Compound & Symmetry & System & Method & Remark & Result & expt. \\
\hline
Nb2V3Mo & R-3m & -2% biaxial strain in the (0001) plane & mBEEF & doubtful: the average over energy may be far from the value at the Fermi level itself, and can even change the other way & density of states N(E) averaged over approximately E$_{F}$ ± 0.2 eV 0.720 states/eV per atom & - \\
InAl$_{2}$Ga$_{2}$Sb$_{5}$ & Cm, No. 8 & Cm configuration & HSE06 & - & calculated bandgap energy 1.20 eV & - \\
Cs$_{2}$InBiBr$_{6}$ & Fm$\bar{3}$m, No. 225 & under biaxial strain of +2% in the (001) plane & B3LYP & - & calculated E$_{g}$^dir 2.035 eV & - \\
SnBr$_{2}$ (tin(II) bromide) & Pnma, No. 62 & - & rSCAN & - & electron effective mass m* 0.58 m0 & - \\
Sc$_{2}$CdGeO$_{5}$ & P3m1, No. 156 & with the lattice vectors of Sc$_{2}$ZnGeO$_{5}$ & HSE06 & - & calculated bandgap energy 2.42 eV & - \\
UH2O4 & #64 & +2% (100) biaxial strain & PBEsol & - & mean atomic volume 10.7 Å³ per atom & unstrained UH2O4 (Pbca): volume = 12.59 Å³/atom (diffraction) \\
TaNbI$_{6}$Br$_{2}$ & C2, No. 5 & - & HSE06+D3 & - & mean atomic volume 36.0 Å³ per atom & - \\
Mg$_{3}$VNi$_{4}$ & R$\bar{3}$m, No. 166 & with the lattice vectors of Mg$_{3}$VRh$_{4}$ & PBEsol & - & calculated bandgap energy 0.00 eV & - \\